WC gives MgLu3Rh3Zn2 (space group Amm2) (remark: doubtful: it includes the strain energy of another functional's geometry) a formation energy of -0.70 eV per atom.

DFT (r2SCAN) predicts that Cs2LiCrBr6 (space group P-3m1) (spins up-up-down) has a max. atomic spin moment m_s of 2.936 μ_B and a total energy with respect to the solution started from parallel spins of -0.183 meV per Cr atom.

hybrid DFT (HSE06) predicts that K2CuAuCl6 (space group I4/mmm) has a calculated electronic band gap of 1.23 eV.

hybrid DFT (HSE06) predicts that BaZrS4 (space group C2/c) (on the lattice of BaTiS4) has a calculated minimum direct band gap of 2.821 eV.

hybrid DFT (HSE06) predicts that BiNbO4 (space group C2/c) (+0.75% biaxial strain in the (010) plane) has a calculated minimum direct band gap of 3.919 eV, an E_strain of 1.340 meV/atom and an avg. in-plane stress (+ = tension) of 2.255 GPa. Experimentally, BiNbO4 (P-1) has an optical gap of 3.36 eV (at an unstated temperature, by diffuse reflectance, on a polycrystal).

B3LYP gives Cs2ReF6 (space group P-3m1) a net spin moment of 0.33 μ_B/atom.

PET-OMat-S (machine-learned potential) predicts that Ba3Sn2Ge2 (space group Immm) has a formation energy of -0.56 eV per atom.

TM predicts that Zr4RuSi4 (space group C2/m) (+1.2% shear strain between [010] and [001]) has a DOS within ~0.2 eV of E_F of 0.468 states/eV per atom.